- Ga₂In₂SSe₃ (space group P3m1, no. 156), biaxially strained by -1% in the (0001) plane: HSE06 theoretical Eg 1.58 eV
- Zr₂Au (space group I4/mmm, no. 139), using the CuZr₂ cell parameters: r²SCAN average nearest-neighbor distance 2.898 Å, average distance from the Au site to its 12 nearest neighbors 3.004 Å
- AlSb (space group F-43m), -3.6% biaxial strain in the (001) plane, other dimensions held: PET-MAD-S 1.6+D3(BJ) (machine-learned potential) (remark: without LO-TO splitting) highest-frequency Γ mode without LO–TO splitting 340 1/cm [expt.: unstrained AlSb (F-43m): highest zone-centre phonon = 319 cm⁻¹ (infrared reststrahlen reflectivity)]
- ZnMg₅Se₆ (space group R3, no. 146): LDA (remark: doubtful; without LO-TO splitting) highest-frequency Γ mode without LO–TO splitting 306 1/cm
- Sn₂Zn₃Te₅ (space group C2/m, no. 12): WC theoretical Eg 0.00 eV
- LaRbS₂ (space group R3̄m, no. 166), +0.8% strain applied along the [0001] axis: PBEsol (remark: without LO-TO splitting) highest-frequency Γ mode without LO–TO splitting 239 1/cm
- Mo₂RuNb (space group Fm3̄m, no. 225): r²SCAN (remark: doubtful: it includes the strain energy of another functional's geometry) formation enthalpy 0.09 eV atom⁻¹
- NiIr₂Fe (space group P4/mmm, no. 123): SevenNet-l3i5 (machine-learned potential) (remark: not the ground state) formation enthalpy -0.01 eV atom⁻¹
- Zn₂CaP₂ (space group P3̄m1, no. 164), biaxially strained by +3% in the (101̄0) plane: MACE-MPA-0+D3(BJ) (machine-learned potential) (remark: without LO-TO splitting) highest-frequency Γ mode without LO–TO splitting 283 1/cm
- AlB₃P₄ (space group P4̄3m, no. 215), +4.5% strain applied along the [111] axis: MACE-MPA-0 (machine-learned potential) ΔE vs. the undeformed cell 14.63 meV atom⁻¹, applied uniaxial stress (σ > 0 for tension) 7.617 GPa
- Ge₂Nb₃C₃Sn₂ (space group R3m, no. 160): LDA atomic volume 17.2 Å3/atom
- rocksalt TaN: revPBE (remark: doubtful) D(E) averaged from about 0.2 eV below to about 0.2 eV above EF 0.389 states/eV per atom
- CrGeO₃ (space group R3̄, no. 148): LDA (remark: doubtful: it includes the strain energy of another functional's geometry) formation enthalpy -1.76 eV atom⁻¹
- KAgO (space group F-43m): PW91 (remark: without LO-TO splitting) highest-frequency Γ mode without LO–TO splitting 229 1/cm
- double perovskite IrCaBa₂O₆, +0.8% strain applied along the [001] axis: PBE (remark: not the ground state; doubtful) total magnetic moment per atom 0.29 Bohr magnetons per atom
- HfO2 (space group P42/nmc): LDA+U theoretical Eg^dir 4.683 eV [expt.: HfO2 (phase not stated): smallest direct gap = 5.9 eV]
- δ-MoN (space group P63mc), +2% uniaxial strain along [0001]: PBE D(E) averaged from about 0.4 eV below to about 0.4 eV above EF 0.433 states/eV per atom, applied uniaxial stress (σ > 0 for tension) 11.78 GPa
- InB₂N₃, isolated sheet, εyy = +3%, other strain components zero, y in-plane and ⊥ shortest lattice vector: PBE ΔE vs. the undeformed cell 17.49 meV atom⁻¹, uniaxial stress as force per unit width (positive for tension) 5.413 N/m
- rhombohedral perovskite AlBiO₃, at a pressure of 2.5 GPa: PBEsol lattice parameter along the a axis 5.338 Å, volumetric mass density 8.715 g/cm^3, average nearest-neighbor distance 1.969 Å, average distance from the Bi site to its 6 nearest neighbors 2.401 Å [expt.: AlBiO3 (perovskite, R3c) at ambient pressure: density = 8.201 g/cm³ (from unit-cell volume); AlBiO3 (trigonal, R3c) at ambient pressure: a = 5.375, c = 13.393 Å]
- ordered BeSe₀.₅S₀.₅ (space group P4̄m2, no. 115): PBE lattice parameter along the a axis 3.557 Å, c-axis lattice parameter 5.027 Å, volumetric mass density 3.370 g/cm^3, average nearest-neighbor distance 2.158 Å
- cubic TiBaO₃ (space group Pm3̄m, no. 221), biaxially strained by -0.8% in the (001) plane: r²SCAN atomic volume 12.6 Å3/atom [expt.: unstrained TiBaO3 (Pm-3m): volume = 12.89 Å³/atom (diffraction)]
- A15 GaV₃: LDA total magnetic moment per atom 0.00 Bohr magnetons per atom
- BaPbFeBiO6 (space group F-43m), spins ferromagnetic: r²SCAN largest local magnetic moment (spin contribution) 2.863 Bohr magnetons
- CuPt₂Fe (space group Pmmm, no. 47), +2% strain applied along the [010] axis: PBEsol theoretical Eg 0.00 eV
- delafossite CuInO2 (space group R-3m), -0.8% biaxial strain in the (11-20) plane: PBEsol+D3 ΔE vs. the undeformed cell 1.419 meV atom⁻¹, average of the two in-plane principal stresses (tension taken as positive) -2.082 GPa
- ordered Ge₀.₂₅Si₀.₇₅O₂ (space group Cmmm, no. 65), biaxially strained by -3% in the (010) plane: PET-MAD-S 1.6 (machine-learned potential) atomic volume 7.7 Å3/atom
- CrB-type WB, +1.5% strain applied along the [001] axis: r²SCAN+rVV10 D(E) averaged from about 0.2 eV below to about 0.2 eV above EF 0.364 states/eV per atom, mean magnitude of the group velocity on the Fermi surface 7.087 10⁵ m/s
- Mg2CdHg2Te5 (space group I-4m2): MACE-MPA-0 (machine-learned potential) formation enthalpy -0.53 eV atom⁻¹
- In₄Te₂SeS (space group P3m1, no. 156), biaxially strained by -1.5% in the (0001) plane: HSE06@PBE theoretical Eg 0.99 eV
- Fe2PtPd (space group P4/mmm), -3% biaxial strain in the (100) plane: EAM (force field) ΔE vs. the undeformed cell 14.01 meV atom⁻¹, average of the two in-plane principal stresses (tension taken as positive) -6.041 GPa
- Cu3Ge (space group Pm-3m): PBE incompressibility 124 GPa
- InRhLi₂ (space group F4̄3m, no. 216), at a pressure of 5 GPa: r²SCAN lattice parameter along the a axis 6.148 Å, volumetric mass density 6.619 g/cm^3, average nearest-neighbor distance 2.662 Å, average distance from the Rh site to its 8 nearest neighbors 2.662 Å